Calculated properties

At the r2SCAN meta-GGA level, the tetragonal Y₅AsSb₄(110) surface (I4/mmm, #139) (12.1 Å slab) shows a D(E) averaged from about 0.2 eV below to about 0.2 eV above E_F of 0.085 states/eV per atom.
At the HSE06 hybrid DFT level, orthorhombic RhPt₃In (Cmcm, #63) shows a calculated electronic band gap of 0.00 eV.
At the rVV10 level, C replacing S (site 3 of 4) in 6R-TaS₂ (1 in every 16 substituted) shows a ΔE_sub of 3.15 eV.
At the GGA-PBEsol level, trigonal Zr₃Ti₂NbN₆ (P3m1, #156) shows a formation energy per atom of -1.77 eV atom⁻¹.
According to PET-OMat-S (machine-learned potential), P substituting for S in Cu2ZnAsS4 (I-42m) (1 in 16) has a ΔE_sub of 0.60 eV.
At the PBEsol+SOC level, Pd substituting for Cu in delafossite CuInO2 (R-3m) (1 in 7) (remark: doubtful: the moment doesn't fit the electron count, so bands are partly filled on this k-mesh) shows a total spin moment per cell of 0.759 μB, a largest on-site spin moment of 0.339 μB and a maximum absolute local orbital moment of 0.013 μB.
According to HSE06 hybrid DFT, the orthorhombic TlMnCl₃(001) surface (Pnma, #62) (14.4 Å slab) has an EA of 3.26 eV.
According to r2SCAN meta-GGA, the tetragonal SrInN(100) surface (P4/nmm, #129) (5.8 Å slab) has an EA of 3.43 eV.
According to BLYP, the orthorhombic SrCaMgAsSb(100) surface (Cmc2₁, #36) (9.0 Å slab) has an ionization potential (IP) of 3.03 eV.
According to r2SCAN meta-GGA, the monoclinic PdAgS₄(010) surface (P2/c, #13) (11.6 Å slab) has a work function Φ of 5.27 eV.
According to MACE-MPA-0 (machine-learned potential), Mn2Rh3Sb (P-3m1) has a G_H of 50.46 GPa, a modulus of elasticity (Hill average) of 139.1 GPa, an elastic stiffness constant C11 of 291.5 GPa, an elastic stiffness constant C12 of 153.7 GPa, an elastic stiffness constant C13 of 128.4 GPa and an elastic stiffness constant C33 of 318.0 GPa.
At the GGA-PBEsol level, tetragonal Ca₂Mg₅As₃N₂ (I4/mmm, #139) shows a D(E) averaged from about 0.4 eV below to about 0.4 eV above E_F of 0.468 states/eV per atom.
At the r2SCAN+SOC level, the (110) surface of Ta3Pt4 (I4/mmm) (9.5 Å film) shows a D(E) averaged from about 0.2 eV below to about 0.2 eV above E_F of 0.546 states/eV per atom.
According to PET-MAD-S 1.6 (machine-learned potential), the tetragonal Zr₃Ag₅(110) surface (P4/mmm, #123) (7.1 Å slab) has a surface energy of 1.31 J/m2.
According to r2SCAN meta-GGA, monoclinic Ta₁₁TiAl₃C₉ (Cm, #8) (pair in the far arrangement) has a closest separation of the Ti atom pair of 7.177 Å.
According to OFR2, P replacing Zn in ZnSe (1 in every 16 substituted) has a total spin moment per cell of 0.926 μB and a largest on-site spin moment of 0.251 μB.
At the WC level, a (001) slab of YPt₄Ge (≈14-Å-thick layer, indices in the ordered crystal's lattice basis) shows a work function Φ of 3.56 eV.
At the r2SCAN+rVV10 level, a neutral Mn vacancy in tetragonal MnIr₂Co (P4/mmm, #123) (32-atom cell, μ_i = μ_i(pure element)) shows an E_f of 3.11 eV.
According to r2SCAN meta-GGA, Pb substituting for Ge (next to 4 Ge) in Ge3Si (Cmcm) (1 in 24) has a unit-cell edge length a of 8.002 Å, a b-axis length of 11.28 Å, a c-axis lattice parameter of 3.992 Å, an average distance from the dopant site to its 4 nearest neighbors of 2.623 Å and a volumetric strain based on volume per atom of 2.068 %.
At the TM level, neutral antisite Ir on the Ag sublattice in tetragonal Ba₂IrAgC (P4/mmm, #123) (30-atom supercell) shows a D(E) averaged from about 0.4 eV below to about 0.4 eV above E_F of 0.402 states/eV per atom.
According to optB88-vdW, Ru2Ge3 (P-4c2) has a calculated maximum bandgap in the neighbourhood of the Fermi energy of 0.367 eV and a calculated energy gap between occupied and unoccupied states of 0.367 eV. When it is measured, the band gap is 0.34 eV (tetragonal (high-temperature), high-temperature phase, from resistivity, resistivity vs temperature).
According to GW (G₀W₀@PBE), the alpha-Li₂O(110) surface (8.1 Å slab) (remark: doubtful) has a calculated electronic band gap of 5.87 eV. As measured, bulk Li2O (Fm-3m) has a band gap of 8.0 eV.
At the SevenNet-0 (machine-learned potential) level, PbSn2HgTe4 (Pmmm) shows a mean atomic volume of 32.6 Å^3/atom.
At the AM05 level, Br replacing B in CrB-type NiB (1 in every 12 substituted) (remark: doubtful: it includes the strain energy of another functional's geometry) shows a ΔE_sub of 6.71 eV.